DFT-PBEsol run on burnt lime (CaO), uniaxial strain ε = +3% along [110] finished: average volume per atom = 13.8 Å³ per atom [experimental value: unstrained CaO (Fm-3m): volume = 13.94 Å³/atom (298 K, diffraction)]
DFT (LDA) run on Li2InGaO4 [I-4] finished: average volume per atom = 11.6 Å³ per atom
rMS-RPBEl run on BaRuFeO6 [P312] (remark: doubtful) finished: average volume per atom = 14.5 Å³ per atom
DFT-PBEsol run on PbZrP2O8 [P-3m1] finished: average volume per atom = 14.1 Å³ per atom
DFT-r2SCAN run on Cs2SrCaCl6 [Fm-3m] finished: average volume per atom = 34.0 Å³ per atom
r2SCAN+SOC run on HfAlB4 [P6/mmm], SL with (m, n) = (2, 2) finished: average volume per atom = 9.2 Å³ per atom
SCAN+rVV10 run on rutile tantalum(IV) oxide finished: average volume per atom = 11.6 Å³ per atom [experimental value: TaO2 (I41/a): volume = 11.31 Å³/atom (diffraction)]
AM05 run on BaLaNi2Bi2 [P-3m1] finished: average volume per atom = 26.3 Å³ per atom
Stillinger-Weber (force field) run on Hg3Zn3SeS3Te2 [Cm] finished: average volume per atom = 25.7 Å³ per atom
r2SCAN+rVV10 run on Hf6TeSe3 [Amm2] finished: average volume per atom = 22.2 Å³ per atom
AM05 run on HgIn2Te4 [P-42m] finished: average volume per atom = 35.6 Å³ per atom [experimental value: HgIn2Te4 (I-4): volume = 33.81 Å³/atom (diffraction)]
DFT-r2SCAN run on MgCdHg2Se4 [I-42m], uniaxial strain ε = +0.8% along [100] finished: average volume per atom = 28.5 Å³ per atom
r2SCAN+rVV10 run on PtMnTe4 [P2/m] (remark: not the ground state) finished: average volume per atom = 25.8 Å³ per atom
PBEsol+D3 run on CaMgSe2 [P4/mmm], (100) biaxial strain, ε = -1.5% finished: average volume per atom = 22.1 Å³ per atom
PET-MAD-S 1.6 (machine-learned potential) run on SrCaNCl [P6_3mc] finished: average volume per atom = 21.1 Å³ per atom
Stillinger-Weber (force field) run on ZnHg3Te4 [Amm2] finished: average volume per atom = 32.3 Å³ per atom
DFT-PBEsol run on Hf2ZrCN2 [P3m1], uniaxial strain ε = +3% along [11-20] finished: average volume per atom = 12.1 Å³ per atom
EAM (force field) run on palladium (Pd), uniaxial strain ε = +1.6% along [111] finished: average volume per atom = 14.8 Å³ per atom [experimental value: unstrained Pd (Fm-3m): volume = 14.71 Å³/atom (diffraction)]
DFT-r2SCAN run on In2O3 [Pbcn], +1.5% biaxial strain in the (010) plane finished: average volume per atom = 12.5 Å³ per atom [experimental value: unstrained In2O3 (R-3c): volume = 12.61 Å³/atom (diffraction)]
DFT-r2SCAN run on MgSc2SiO6 [I4/m] finished: average volume per atom = 9.5 Å³ per atom
MACE-MPA-0 (machine-learned potential) run on VRu2 [Immm] finished: average volume per atom = 13.8 Å³ per atom
DFT-HSE06 run on PtNi2Ga [I-4m2] (remark: doubtful) finished: average volume per atom = 12.9 Å³ per atom
DFT-PBEsol run on Ni2AuSn [Cmcm] finished: average volume per atom = 14.2 Å³ per atom
DFT-HSE06 run on Zr2MoPt [Fm-3m] finished: average volume per atom = 18.1 Å³ per atom